Simulation summary

Formula & Space group & Case & measured & Theory & Remark & Result \\
\hline
cubic CaCdCo$_{4}$O$_{8}$ & F$\bar{4}$3m & -2% (001) biaxial strain & - & PBE & - & volumetric mass density 5.704 g/cm3; average nearest-neighbour interatomic distance 1.966 Å; shortest bond length from Co to its first coordination sphere 1.929 Å; distance from Co to its farthest first-shell neighbor 1.971 Å; strain perpendicular to the (001) plane 3.051 % \\
cubic titanium ditelluride (TiTe$_{2}$) & Pa$\bar{3}$ & cell parameters taken from HfTe$_{2}$ & - & PBEsol & - & magnetic moment 0.09 μB/atom \\
trigonal ordered Cd$_{0.75}$Zn$_{0.25}$S & P3m1 & - & - & PBE0@PBE & - & calculated direct band gap 3.008 eV \\
tetragonal niobium nitride (NbN) & I4$_{1}$md & - & NbN (fcc, Fm-3m): density = 8.4 g/cm³ (298 K) & r2SCAN & - & volumetric mass density 8.168 g/cm3; average nearest-neighbour interatomic distance 2.219 Å; a 2.904 Å; unit-cell edge length c 10.31 Å; average distance from the N site to its 6 nearest neighbors 2.234 Å \\
tetragonal Ti$_{2}$Nb$_{2}$Ni$_{2}$C & I$\bar{4}$m2 & - & - & PBE & - & heat of formation -0.44 eV per atom \\
tetragonal Ba$_{2}$ZrSnO$_{6}$ & P4/mmm & - & BaZr0.5Sn0.5O3 (alloy, Pm-3m): band gap = 4.2 eV (UV-vis diffuse reflectance at room temperature) & HSE06@PBE & - & calculated direct band gap 5.658 eV \\
FeCo3Ni & Cm & -0.75% biaxial strain in the (001) plane & - & PBEsol & - & density of states N(E) averaged over approximately E$_{F}$ ± 0.2 eV 1.021 states/eV per atom; spin polarization near the Fermi level -64.78 %; maximum site-projected spin moment 2.461 Bohr magnetons; total energy per atom referenced to zero strain 1.346 meV/atom; average in-plane stress (tensile positive) -2.736 GPa \\
monoclinic antimony(V) oxide (Sb$_{2}$O$_{5}$) & P2$_{1}$/c & - & - & PBEsol & doubtful: this method may have relaxed the cell to another structure than the given one & electron effective mass m* 0.20 m_e \\
cubic Cs$_{2}$AgYF$_{6}$ & Fm$\bar{3}$m & - & - & PBEsol & doubtful & VRH Poisson's ratio 0.382; polycrystalline P-wave velocity 3.425 km s⁻¹; isotropic aggregate V$_{S}$ 1.495 km s⁻¹; θ$_{D}$ from the mean sound velocity 187.2 K \\
TaPtS2Se2 & C2/m & - & - & LDA & - & heat of formation -0.64 eV per atom \\
cubic Ba$_{2}$SnTiO$_{6}$ & Fm$\bar{3}$m & uniaxially strained by -3% along [110] & - & PBEsol & doubtful & electron effective mass m* 0.54 m_e \\
Zn8S2Se3Te3 & Pm & - & - & PBEsol & - & electron effective mass m* 0.08 m_e \\
rhombohedral ordered Ga$_{0.5}$Al$_{0.5}$As$_{0.5}$Sb$_{0.5}$ & R3m & +1.6% (0001) biaxial strain & - & r2SCAN+rVV10 & - & minimum optical phonon frequency ω$_{min}$ at the Γ point (imaginary modes negative) 59.22 cm-1 \\
cubic AgAu$_{2}$Pt & F$\bar{4}$3m & - & - & RPBE & - & minimum optical phonon frequency ω$_{min}$ at the Γ point (imaginary modes negative) 81.95 cm-1 \\
hcp palladium & P6$_{3}$/mmc & - & - & PET-OMat-S (machine-learned potential) & - & C$_{44}$ 26.75 GPa \\
fcc copper & - & -1% (001) biaxial strain & - & r2SCAN & - & average Fermi velocity 11.58 10⁵ m/s \\
wurtzite gallium arsenide & - & - & GaAs (phase not stated): band gap = 1.43 eV (low-temperature grown) & HSE06@PBE & - & calculated E$_{g}$ 1.25 eV \\
rhombohedral ordered Ta$_{0.5}$Nb$_{0.5}$C & R$\bar{3}$m & - & - & PBE & - & a 3.168 Å; unit-cell edge length c 15.53 Å; volumetric mass density 10.99 g/cm3; average nearest-neighbour interatomic distance 2.236 Å \\
rock-salt ScP & Fm-3m & - & volume = 18.74 Å³/atom (diffraction) & PET-OMAD-S (machine-learned potential) & - & volume 18.0 Å³/atom \\
tetragonal ordered RuGe$_{0.5}$Si$_{0.5}$ & P4/mmm & - & - & WC & - & density of states N(E) averaged over approximately E$_{F}$ ± 0.2 eV 0.147 states/eV per atom \\
orthorhombic ordered Mg$_{0.25}$Zn$_{0.75}$O & Pmm2 & +1.5% equibiaxial strain in (001), other strain components zero & - & PBE & - & total energy per atom referenced to zero strain 4.255 meV/atom; average in-plane stress (tensile positive) 3.763 GPa \\
CoTi & R-3m & - & - & PET-OMat-S (machine-learned potential) & - & volume 13.6 Å³/atom \\
trigonal LiTi$_{3}$Se$_{6}$ & P$\bar{3}$m1 & +2.4% equibiaxial strain in (0001), other strain components zero & - & SCAN & - & calculated E$_{g}$ 0.00 eV \\
Li2HfMoO6 & R3 & - & - & PBE & - & static dielectric constant ε$_{0}$ 38.2 \\